Simulation summary

We ran SevenNet-l3i5 (machine-learned potential) on Ta3VO8 (space group No. 121) and found that its min. optical phonon freq. at Γ (imag. as negative) is -126.4 cm⁻¹.
We ran PBEsol on BaMg2Si2O7 (space group No. 15) (uniaxially strained by +2% along [100]) and found that its min. optical phonon freq. at Γ (imag. as negative) is 56.36 cm⁻¹, its mean electronic dielectric constant ε∞ is 2.926 and its long-wavelength index of refraction (isotropic average) is 1.710.
We ran rVV10 on C18H18Br2N2O2 (space group No. 2) (2 GPa) and found that its min. optical phonon freq. at Γ (imag. as negative) is 53.27 cm⁻¹.
We ran SevenNet-l3i5 (machine-learned potential) on ScTi2B6 (space group No. 191) and found that its min. optical phonon freq. at Γ (imag. as negative) is 205.1 cm⁻¹.
When Mg2GeO4 (magnesium orthogermanate) (space group No. 164) is calculated with PBEsol, the min. optical phonon freq. at Γ (imag. as negative) is 121.6 cm⁻¹, the mean electronic dielectric constant ε∞ is 3.165, the long-wavelength index of refraction (isotropic average) is 1.779 and the refractive index difference ne − no is 0.068. Experiment gives Mg2GeO4 (Fd-3m) a refractive index of 1.769 (powder, at 589 nm, grain immersion in white light).
When Tl2SrZn2S4 (space group No. 12) is calculated with r2SCAN, the min. optical phonon freq. at Γ (imag. as negative) is 18.53 cm⁻¹.
When CH4N2O (space group P21212) (at 2 GPa) is calculated with HSE06+D3(BJ), the min. optical phonon freq. at Γ (imag. as negative) is 96.02 cm⁻¹.
We ran PBEsol on Ta6W5Nb (space group Immm) and found that its min. optical phonon freq. at Γ (imag. as negative) is 115.8 cm⁻¹.
When Mo3Co3Cu (space group R3m) is calculated with SevenNet-0 (machine-learned potential), the min. optical phonon freq. at Γ (imag. as negative) is 34.77 cm⁻¹.
We ran LDA on Y3CuO (space group P4/mbm) and found that its min. optical phonon freq. at Γ (imag. as negative) is 60.30 cm⁻¹.
When LuGeTeO6 (space group P312) is calculated with MACE-MPA-0 (machine-learned potential), the min. optical phonon freq. at Γ (imag. as negative) is 68.65 cm⁻¹.
We ran r²SCAN+D3(BJ) on Na6H4ClF (space group No. 12) and found that its min. optical phonon freq. at Γ (imag. as negative) is 92.17 cm⁻¹, its mean electronic dielectric constant ε∞ is 2.606 and its long-wavelength index of refraction (isotropic average) is 1.614.
When C6H14O5 (space group No. 5) is calculated with HSE06+D3(BJ), the min. optical phonon freq. at Γ (imag. as negative) is 80.43 cm⁻¹.
When Al2SeSCl2 (space group No. 6) is calculated with PBEsol+D3(BJ), the min. optical phonon freq. at Γ (imag. as negative) is 65.23 cm⁻¹, the strong-absorption edge at α = 10 × 10⁴ cm⁻¹ is 4.216 eV, the R at 589 nm is 15.37 %, the n at 589 nm is 2.290, the absorption index k at 589 nm is 0.000 and the n at 193 nm is 2.032.
When Sn4PbSiN2 (space group No. 10) is calculated with HISS, the min. optical phonon freq. at Γ (imag. as negative) is -292.4 cm⁻¹.
When BaCa2Pb (space group Cmcm) is calculated with AM05, the min. optical phonon freq. at Γ (imag. as negative) is 46.86 cm⁻¹.
We ran MACE-MPA-0 (machine-learned potential) on Pb3SnSSe3 (space group Cm) and found that its min. optical phonon freq. at Γ (imag. as negative) is 15.88 cm⁻¹.
When RePt5 (space group No. 189) is calculated with PET-OMAD-S (machine-learned potential), the min. optical phonon freq. at Γ (imag. as negative) is 73.78 cm⁻¹.
When NdYIn2Al4 (space group No. 123) is calculated with MACE-MPA-0 (machine-learned potential), the min. optical phonon freq. at Γ (imag. as negative) is 78.16 cm⁻¹.
When Nb4SiC2P (space group No. 187) is calculated with PET-OMat-S (machine-learned potential), the min. optical phonon freq. at Γ (imag. as negative) is 106.1 cm⁻¹.
When AuAlS2 (space group No. 160) is calculated with PET-MAD-S 1.6 (machine-learned potential), the min. optical phonon freq. at Γ (imag. as negative) is -66.38 cm⁻¹.
When W2V2CN3 (space group Cmmm) is calculated with PET-OMat-S (machine-learned potential), the min. optical phonon freq. at Γ (imag. as negative) is -56.18 cm⁻¹.
We ran HSEsol on Nb7Mo (space group No. 139) and found that its min. optical phonon freq. at Γ (imag. as negative) is 98.78 cm⁻¹.
We ran PET-MAD-S 1.6 (machine-learned potential) on Zn5HgSSe5 (space group No. 146) and found that its min. optical phonon freq. at Γ (imag. as negative) is 38.52 cm⁻¹.